DFT (r2SCAN) predicts that the (110) surface of PaSn4 (I4/m) has an electron work function of 4.41 eV.

strained cells' stresses (r2SCAN+rVV10) gives PdS$_2$ (P2$_1$/c, #14) (temperature: 600, bands: hse06, carriers: electrons, doping: 19) a longitudinal elastic modulus (AMSET input) of 85 GPa.

r2SCAN+U predicts that Cu$_3$O$_4$ (P4/m, #83) has a formation energy of -0.59 eV atom⁻¹.

DFT (PBEsol) predicts that Sc4Os3Pb (Im-3m) has a bulk elastic modulus of 154 GPa.

Measurements on NiFe2Si (F-43m) find a saturation moment per atom of 1.025 μB (inverse Heusler, Hg2CuTi type, SQUID magnetometry). DFT (r2SCAN) predicts that NiFe$_2$Si (F$\bar{4}$3m, #216) has a maximum local magnetic moment of 2.90 μB, a μ$_{0M}$ of 1.42 T and an abs(P(E$_F$)) of 20 %.

DFT (r2SCAN) predicts that Si$_2$ON$_2$ (1 0 0) (Imm2, #44) has a valence band maximum below the vacuum level of 6.74 eV.

r2SCAN with the coupling to phonons predicts that Tc$_7$MoZr$_3$Y (P3m1, #156) (spin-orbit: if heavy) has a Sommerfeld coefficient γ (r2SCAN, SOC-corrected where applicable) of 64.82 mJ/(mol K²).

perturbation theory (r2SCAN) predicts that inverse perovskite BaLiH$_3$ (temperature: 900, bands: hse06, carriers: holes, doping: 19) has an optical dielectric constant (AMSET input) of 4.5.

DFT (r2SCAN) gives Cu$_2$Li$_5$Si$_2$ (P$\bar{3}$m1, #164) a cell volume per atom of 12.9 Å3/atom.

DFT (r2SCAN) predicts that AlNi$_2$Zr$_3$N (Fd$\bar{3}$m, #227) has a shear modulus of 96 GPa and a modulus of elasticity of 242 GPa.

DFT (r2SCAN) gives K₄ZnO₃(010) (#9) a γ$_{surf}$ of 0.49 J/m².

r2SCAN+U gives Pd$_2$NiO$_3$ (Cccm, #66) a shear modulus of 43 GPa and a modulus of elasticity of 120 GPa.

In the lab, Ti2Bi2O7 (Fd-3m) shows a band gap of 3.0 eV. r2SCANh gives Ti$_2$Bi$_2$O$_7$ (P4$_1$2$_1$2, #92) a computed minimum direct energy gap of 3.73 eV, a computed E$_g$^SOC of 3.36 eV, a density of 7.40 g cm⁻³ and an energy above the lowest-energy combination of other phases of 36 meV atom⁻¹.

DFT (r2SCAN) predicts that Cu$_3$CsO$_2$ (P$\bar{3}$m1, #164) has a magnetic moment per atom of 0.00 μB per atom.

hybrid DFT (HSE06) predicts that CaNaKSiS$_4$ (P2$_1$, #4) has a computed minimum direct energy gap of 4.17 eV, a density of 2.20 g cm⁻³ and an energy above the lowest-energy combination of other phases of 42 meV atom⁻¹.

hybrid DFT (HSE06) gives BaZnO$_4$ (F222, #22) (remark: without LO-TO splitting) a highest phonon wavenumber at q = 0 (without LO–TO splitting) of 951 cm^-1.